Task: estimate the MS0 result for hexagonal Zr3Pt2NiAl3 (P-62m).
Answer: formation energy -1.02 eV/atom

Task: estimate the r2SCAN result for the (1 0 0) face of orthorhombic HgZn4S4Se (Imm2) (3.9 Å thin film).
Answer: ionization potential 5.88 eV

Task: estimate the PET-MAD-S 1.6 (machine-learned potential) result for Li on the Ag site in triclinic CaAu10Ag2 (P-1) (on 1 of 4 sublattice sites).
Answer: substitution energy -1.12 eV

Q: What does PBEsol+DMFT give for neutral Ir on the Cu site in tetragonal IrCo3Ag3Cu (P-4m2) (calculated in a cell of 32 atoms)?
A: The largest lasting moment of a d shell in the paramagnet is 1.706 μB and the largest instantaneous moment of a d shell is 1.901 μB.

Q: What does evGW0@PBEsol give for Sc substituting for Y in YInGeS4 (P21) (1 in 4)?
A: The calculated widest gap near the Fermi level is 2.757 eV and the calculated gap between filled and empty levels is 2.757 eV.

Q: What does PBEsol+SOC give for Mn on the Pb site (site 2 of 2) in orthorhombic Pb3O4 (Pbam) (on 1 of 12 sublattice sites) (remark: doubtful: the moment doesn't fit the electron count, so bands are partly filled on this k-mesh)?
A: The net spin moment of the cell is 3.474 μB, the largest spin moment on one atom is 3.310 μB and the largest orbital moment on one atom, in size is 0.004 μB.

Task: estimate the PBEsol result for tetragonal YbCr2Si2 (I4/mmm).
Answer: volume 14.9 Å³/atom

Q: What does r2SCAN give for the (0 1 0) face of orthorhombic Cd4ZnS4Te (Imm2) (8.3 Å thin film)?
A: The surface energy is 0.38 J/m2.

Task: estimate the r²SCAN+SOC result for neutral Sn on the Ge site (site 1 of 2) in tetragonal Y8Ge5Sn (I-4) (28-atom simulation cell, with respect to the elemental phases) (remark: doubtful: it includes the strain energy of another functional's geometry).
Answer: formation energy 0.46 eV

Q: What does HISS give for Cu substituting for Cd (site 1 of 3) in MgCd7O8 (P3m1) (14.3% Cu)?
A: The calculated widest gap near the Fermi level is 1.985 eV, the calculated gap between filled and empty levels is 1.985 eV, the net spin moment of the cell is 1 μB and the largest spin moment on one atom is 0.807 μB.

Q: What does HSE06 give for triclinic Ag5SnP2Se8 (P1) (two widely spaced dopants) (remark: doubtful: it includes the strain energy of another functional's geometry)?
A: The interaction energy of the pair (negative for attraction) is -0.341 eV.

Q: What does r²SCAN+rVV10 give for monoclinic FeCoNi3 (Cm)?
A: The volume is 10.7 Å³/atom.

Task: estimate the PET-OMAD-S (machine-learned potential) result for the (110) surface of CaLaAuZn (F-43m) (10.3 Å film).
Answer: surface energy 0.70 J/m2

Task: estimate the v2-sregTM result for the (1 0 0) face of tetragonal SmRu2Ge2 (I4/mmm) (4.2 Å thin film).
Answer: density of states within about 0.2 eV of the Fermi level 1.526 states/eV per atom, spin polarisation near the Fermi level 59.09 % and largest spin moment on one atom 5.281 μB

Q: What does HISS give for Cr4AgZnTe4Se4 (Imm2)?
A: The magnetic moment is 0.80 μB/atom.

Task: estimate the rSCAN result for Ir on the Os site (site 1 of 2) in orthorhombic OsSi2 (Cmce) (on 1 of 16 sublattice sites).
Answer: calculated widest gap near the Fermi level 1.034 eV and calculated gap between filled and empty levels 0.000 eV
Measurements on undoped OsSi2 (Cmce) find a band gap of 1.4 eV (thermal activation of high-temperature resistivity).